Within r2SCAN meta-GGA, Fe7Rh2Ga in P4/mmm is found to have a volume of 12.4 Å³/atom.

ZnScInS<sub>4</sub> (zinc scandium indium sulfide) in No. 74 was studied in r2SCAN meta-GGA, where its volume equals 21.1 Å³/atom.

Within r2SCAN meta-GGA, ordered LuSn<sub>1.5</sub>Ge<sub>0.5</sub> in No. 11 is found to have a volume of 23.7 Å³/atom.

Within HSE06 hybrid DFT, Y<sub>2</sub>NCl<sub>3</sub> in No. 11 is found to have a volume of 22.5 Å³/atom. When Y2NCl3 (C2/m) is measured, the volume is 21.86 Å³/atom (diffraction).

Cs2Ge2O3 in I213 was studied in r²SCAN+rVV10, where its volume equals 22.2 Å³/atom.

Zr<sub>3</sub>Fe<sub>2</sub>H<sub>8</sub> (zirconium iron hydride) in No. 65 was studied in r2SCAN meta-GGA, where its volume equals 8.5 Å³/atom.

CsPaS<sub>3</sub> (cesium protactinium sulfide) in No. 194 was studied in r²SCAN+rVV10, where its volume equals 32.8 Å³/atom.

Within r2SCAN meta-GGA, LiCuO<sub>2</sub> (lithium copper oxide) in No. 14 is found to have a volume of 9.2 Å³/atom.